First-principles data

InGa3Al2N6 [Cm], +1% axial strain in the [010] direction | r2SCAN | lattice constant a 11.82 angstrom | lattice constant b 3.240 angstrom | lattice parameter c 7.625 angstrom | calculated density 5.441 g/cm³ | nearest-neighbor distance averaged over all atoms 1.935 angstrom | distance from indium to the closest atom in its first coordination shell 2.085 angstrom
α-cristobalite GeO2 [P41212], -1.6% biaxial strain in the (001) plane | PBE | lattice constant a 4.997 angstrom | lattice parameter c 7.374 angstrom | calculated density 3.774 g/cm³ | nearest-neighbor distance averaged over all atoms 1.780 angstrom | distance from germanium to the closest atom in its first coordination shell 1.780 angstrom | maximum distance from Ge to its first-shell neighbors 1.784 angstrom; vs observed: unstrained GeO2 (phase not stated): density 4.228 g/cm³ (given as specific gravity); unstrained GeO2 (α-cristobalite type, P41212): a = 4.99, c = 7.06 Å
Mg4GeSiO8 [P3m1] | r2SCAN | lattice constant a 5.955 angstrom | lattice parameter c 4.856 angstrom | calculated density 3.630 g/cm³ | nearest-neighbor distance averaged over all atoms 1.802 angstrom | distance from silicon to the closest atom in its first coordination shell 1.625 angstrom | maximum distance from Si to its first-shell neighbors 1.656 angstrom
γ′-trinickel aluminide [Pm-3m], pressure: 12 GPa | PBEsol | lattice constant a 3.458 angstrom | calculated density 8.156 g/cm³ | nearest-neighbor distance averaged over all atoms 2.445 angstrom | distance from nickel to the closest atom in its first coordination shell 2.445 angstrom | maximum distance from Ni to its first-shell neighbors 2.445 angstrom | relative change in volume ΔV/V0 -5.119 %; vs observed: Ni3Al (L1_2, Pm-3m) at ambient pressure: a = 3.561 Å; Ni3Al (Pm-3m) at ambient pressure: density 7.293 g/cm³ (X-ray)
Tl2TeCl6 [Fm-3m], at 1 GPa | PBEsol | lattice constant a 9.813 angstrom | calculated density 5.265 g/cm³ | nearest-neighbor distance averaged over all atoms 2.729 angstrom | average Tl-site bond length (12 nearest neighbors) 3.470 angstrom; vs observed: Tl2TeCl6 (K2PtCl6 type (J1_1), Fm-3m) at ambient pressure: a = 10.13 Å
bismuth sesquioxide [Fd-3m], (111)-plane biaxial strain: +1% | r2SCAN+D3(BJ) | lattice constant a 11.23 angstrom | calculated density 8.730 g/cm³ | nearest-neighbor distance averaged over all atoms 2.116 angstrom | distance from oxygen to the closest atom in its first coordination shell 2.115 angstrom | maximum distance from O to its first-shell neighbors 2.117 angstrom | strain perpendicular to the (111) plane -0.637 %; vs observed: unstrained Bi2O3 (α, P21/c): density 9.2 g/cm³ (directly measured density)
Ge5SiN8 [Pm], +0.75% axial strain in the [010] direction | PBE | lattice constant a 8.021 angstrom | lattice constant b 3.101 angstrom | lattice parameter c 8.038 angstrom | calculated density 4.821 g/cm³ | nearest-neighbor distance averaged over all atoms 1.823 angstrom | distance from silicon to the closest atom in its first coordination shell 1.747 angstrom
RbOs2O6 [Fd-3m] | PBEsol | lattice constant a 10.15 angstrom | calculated density 7.146 g/cm³ | nearest-neighbor distance averaged over all atoms 2.049 angstrom | distance from oxygen to the closest atom in its first coordination shell 1.912 angstrom | maximum distance from O to its first-shell neighbors 1.912 angstrom; vs observed: a = 10.12 Å (beta-pyrochlore)
Mg2PtPd [Fm-3m] | PBE | lattice constant a 6.349 angstrom | calculated density 9.086 g/cm³ | nearest-neighbor distance averaged over all atoms 2.749 angstrom
La3FeAl2O9 [Cmmm] | PBEsol | lattice constant a 5.361 angstrom | lattice constant b 16.09 angstrom | lattice parameter c 3.763 angstrom | calculated density 6.862 g/cm³ | nearest-neighbor distance averaged over all atoms 2.040 angstrom | distance from iron to the closest atom in its first coordination shell 1.881 angstrom
bcc columbium, pressure: 6 GPa | PBEsol | lattice constant a 3.238 angstrom | calculated density 9.092 g/cm³ | nearest-neighbor distance averaged over all atoms 2.804 angstrom | distance from niobium to the closest atom in its first coordination shell 2.804 angstrom | maximum distance from Nb to its first-shell neighbors 2.804 angstrom | relative change in volume ΔV/V0 -2.993 %; vs observed: Nb (Im-3m) at ambient pressure: density 8.57 g/cm³ (at STP); Nb (bcc, Im-3m) at ambient pressure: a = 3.3 Å (273 K)
Y2NF2Br [P-6m2], pressure: 1.5 GPa | LDA | lattice constant a 3.873 angstrom | lattice parameter c 15.30 angstrom | calculated density 5.175 g/cm³ | nearest-neighbor distance averaged over all atoms 2.341 angstrom | distance from yttrium to the closest atom in its first coordination shell 2.236 angstrom | maximum distance from Y to its first-shell neighbors 2.293 angstrom
Ca6SnGeO2 [P4/mmm], (001)-plane biaxial strain: -1.2% | PBEsol | lattice constant a 6.601 angstrom | lattice parameter c 4.748 angstrom | calculated density 3.723 g/cm³ | nearest-neighbor distance averaged over all atoms 2.535 angstrom | distance from germanium to the closest atom in its first coordination shell 3.300 angstrom | maximum distance from Ge to its first-shell neighbors 3.307 angstrom
BiP3Se2Te4 [Imm2] | r2SCAN | lattice constant a 4.014 angstrom | lattice constant b 5.979 angstrom | lattice parameter c 21.62 angstrom | calculated density 6.210 g/cm³ | nearest-neighbor distance averaged over all atoms 2.778 angstrom | distance from selenium to the closest atom in its first coordination shell 2.907 angstrom
MnCoNi6 [C2/m], (001)-plane biaxial strain: -1% | PBE | lattice constant a 7.844 angstrom | lattice constant b 3.515 angstrom | lattice parameter c 7.157 angstrom | calculated density 8.761 g/cm³ | nearest-neighbor distance averaged over all atoms 2.474 angstrom | distance from cobalt to the closest atom in its first coordination shell 2.480 angstrom
pyrite-type zinc diselenide [Pa-3] | PBE+D3(BJ) | lattice constant a 6.255 angstrom | calculated density 6.061 g/cm³ | nearest-neighbor distance averaged over all atoms 2.464 angstrom | shortest Zn nearest-neighbor distance 2.626 angstrom; vs observed: a = 6.29 Å (pyrite, synthesized under high pressure)
CdHgSTe [P3m1], (0001)-plane biaxial strain: +0.8% | PBEsol | lattice constant a 4.408 angstrom | lattice parameter c 7.125 angstrom | calculated density 6.547 g/cm³ | nearest-neighbor distance averaged over all atoms 2.612 angstrom | distance from cadmium to the closest atom in its first coordination shell 2.519 angstrom | maximum distance from Cd to its first-shell neighbors 2.768 angstrom
SnGeO4 [Cmmm], (001)-plane biaxial strain: +1.5% | PBEsol | lattice constant a 6.547 angstrom | lattice constant b 6.661 angstrom | lattice parameter c 3.030 angstrom | calculated density 6.418 g/cm³ | nearest-neighbor distance averaged over all atoms 1.943 angstrom | distance from oxygen to the closest atom in its first coordination shell 1.914 angstrom
CdZn2O3 [Cm], -1% uniaxial strain along [010] | PBEsol | lattice constant a 12.40 angstrom | lattice constant b 3.287 angstrom | lattice parameter c 8.008 angstrom | calculated density 6.147 g/cm³ | nearest-neighbor distance averaged over all atoms 1.997 angstrom | distance from zinc to the closest atom in its first coordination shell 1.930 angstrom
CsCl-type CoTi | PBE | lattice constant a 2.985 angstrom | calculated density 6.670 g/cm³ | nearest-neighbor distance averaged over all atoms 2.585 angstrom; vs observed: a = 2.994 Å (bcc, 298 K)
CaCrGeO5 [C2/c] | PBE+U | lattice constant a 6.726 angstrom | lattice constant b 8.946 angstrom | lattice parameter c 7.104 angstrom | ∠(a, c) of the conventional cell 114.5 deg
Gd6Ni16Ge7 [Fm-3m] | PBE+U | lattice constant a 12.03 angstrom
Sr3MnGaO6 [C2/c] | PBE+U | lattice constant a 9.334 angstrom | lattice constant b 9.819 angstrom | lattice parameter c 6.716 angstrom | ∠(a, c) of the conventional cell 94.00 deg
Hf2ZrTiO8 [Pmm2] | PBEsol | lattice constant a 3.521 angstrom | lattice constant b 3.523 angstrom | lattice parameter c 10.28 angstrom | calculated density 8.125 g/cm³ | nearest-neighbor distance averaged over all atoms 2.021 angstrom